| Compound | Space group | Case | Method | Remark | Net magnetic moment [μB per atom] | observed |
|---|---|---|---|---|---|---|
| CuAl2O4 | No. 227 | -1% uniaxial strain parallel to [001] | MVS | - | 0.14 | - |
| Ni3Sn-type Ni3In | - | under biaxial strain of +4.5% in the (0001) plane | DFT-r2SCAN | - | 0.21 | - |
| Cu5Co7 | No. 156 | - | TM | - | 0.94 | - |
| CuCdZn2O4 | No. 156 | - | DFT-PBEsol | - | 0.03 | - |
| Cs2NiRhS4 | No. 13 | -3% strain along [010], no Poisson relaxation | HSE12 | - | 0.12 | - |
| La2MnIr2 | No. 12 | - | PBEsol+U+SOC | - | 0.00 | - |
| AgFeSnSe4 | No. 74 | under biaxial strain of +2% in the (001) plane | DFT-r2SCAN | - | 0.14 | - |
| spinel CuCr2Se4 | - | - | DFT-PBEsol | - | 0.74 | net moment 0.719 μB/atom (give or take 0.13, at 4.2 K, by magnetisation measurement) |
| ErZn5 | No. 191 | - | DFT-r2SCAN | - | 0.47 | - |
| C12H20CoN2O12 | No. 12 | at p = 0.5 GPa | r2SCAN+rVV10 | doubtful: it relaxed to a cell whose proportions differ from the given one's by over 8% | 0.06 | - |
| NiF2 | No. 205 | keeping the PdF2 lattice | BEEF-vdW | - | 0.67 | - |
| VCuTe2 | No. 11 | magnetic ordering: 90° spiral | DFT-PBEsol | - | 0.00 | - |
| Rb2IrCl2Br4 | No. 139 | - | DFT-r2SCAN | - | 0.11 | - |
| Ni | No. 139 | - | DFT-PBEsol | - | 0.58 | Ni (Fm-3m): saturation moment per atom 0.606 μB (extrapolated to 0 K) |
| FeCo2Ge | No. 123 | - | WC | - | 1.30 | FeCo2Ge (full-Heusler, Fm-3m): saturation moment per atom 1.425 μB |
| SbFeO3 | No. 161 | - | DFT-r2SCAN | not the ground state | 1.00 | - |